Benchmark for Co-åkermanite (Ca2CoSi2O7)

### Lattice constant c
| source | value | notes |
|---|---|---|
| r²SCAN | 5.002 Å | calculated |
| PBE+U | 5.064 Å | calculated |
| measured | 5.015 Å | diffraction |
| measured | 5.027 Å | 297 K, diffraction |
| measured | 5.025 Å | diffraction |

### Volume
| source | value | notes |
|---|---|---|
| HSE | 12.88 Å³/atom | calculated |
| r²SCAN | 12.73 Å³/atom | calculated |
| PBE+U | 13.16 Å³/atom | calculated |
| r2SCAN+U | 12.79 Å³/atom | calculated |
| measured | 12.87 Å³/atom | diffraction |

### Néel temperature
| source | value | notes |
|---|---|---|
| r2SCAN+U | 6.7 K | calculated |
| measured | 5.7 K | - |
| measured | 6 K | - |

### Lattice constant a
| source | value | notes |
|---|---|---|
| PBE+U | 7.898 Å | calculated |
| r²SCAN | 7.816 Å | calculated |
| measured | 7.826 Å | diffraction |
| measured | 7.842 Å | diffraction |
| measured | 7.844 Å | 297 K, diffraction |

### Static dielectric constant
| source | value | notes |
|---|---|---|
| r2SCAN+U, with HSE06's ε∞ | 11.2 | calculated |
| r2SCAN+U and HSE06 | 11.2 | calculated |
| measured | 12.44 | in the basal plane, two-terminal capacitance at 1 MHz |